First-principles data

crystal; symmetry; case; method; result; measured
ordered Li₀.₅Na₀.₅TaO₃; Amm2; -; r2SCAN; "unit cell dimension a 7.841 Å; b-axis length 5.538 Å; lattice constant c 5.678 Å; density 6.571 g/cm3; average nearest-neighbor distance 1.971 Å"; -
Pb₂Bi₂S₅; P-3m1; P-3m1-ordered, unlike-pair fraction 29%; rev-vdW-DF2; "unit cell dimension a 4.107 Å; lattice constant c 16.17 Å; density 6.982 g/cm3; average nearest-neighbor distance 2.866 Å"; Pb2Bi2S5 (cosalite, Pnma): density 6.76 g/cm³
NbW₇; P4/mmm; under uniaxial strain of +1.2% in the [110] direction; r2SCAN; "unit cell dimension a 4.522 Å; lattice constant c 6.340 Å; density 17.67 g/cm3; average nearest-neighbor distance 2.758 Å; shortest W–neighbor distance in the first coordination shell 2.754 Å; longest W–neighbour distance in the first coordination sphere 2.769 Å"; -
C₁₄H₈N₂; P2₁; P = 3 GPa; r²SCAN+D3(BJ); "unit cell dimension a 3.473 Å; average nearest-neighbor distance 1.144 Å; shortest H–neighbor distance in the first coordination shell 1.074 Å; longest H–neighbour distance in the first coordination sphere 1.080 Å"; C14H8N2 (P21): a = 3.78, b = 11.368, c = 12.089 Å (single crystal, 173 K, single-crystal diffraction, on the paper's own axes)
NdNiAg₄In; Pnma; -; PBE; "unit cell dimension a 8.988 Å; b-axis length 5.563 Å; lattice constant c 11.20 Å"; -
ordered In₀.₇₅Ga₀.₁₂₅Al₀.₁₂₅N; P3m1; -; r2SCAN; "unit cell dimension a 6.885 Å; lattice constant c 5.577 Å; density 6.510 g/cm3; average nearest-neighbor distance 2.008 Å; shortest N–neighbor distance in the first coordination shell 1.883 Å; longest N–neighbour distance in the first coordination sphere 2.181 Å"; -
Fe₈Co₃Pt₂Ni₃; Amm2; +0.8% (100) biaxial strain; PBEsol; "unit cell dimension a 2.572 Å; b-axis length 5.170 Å; lattice constant c 28.01 Å; density 10.61 g/cm3; average nearest-neighbor distance 2.502 Å; shortest Co–neighbor distance in the first coordination shell 2.449 Å"; -
Ca₃Ga₄Si₂; C2/m; -; r2SCAN; "unit cell dimension a 11.40 Å; b-axis length 4.150 Å; lattice constant c 8.424 Å; density 3.827 g/cm3; average nearest-neighbor distance 2.657 Å; conventional-cell β 97.54 deg"; -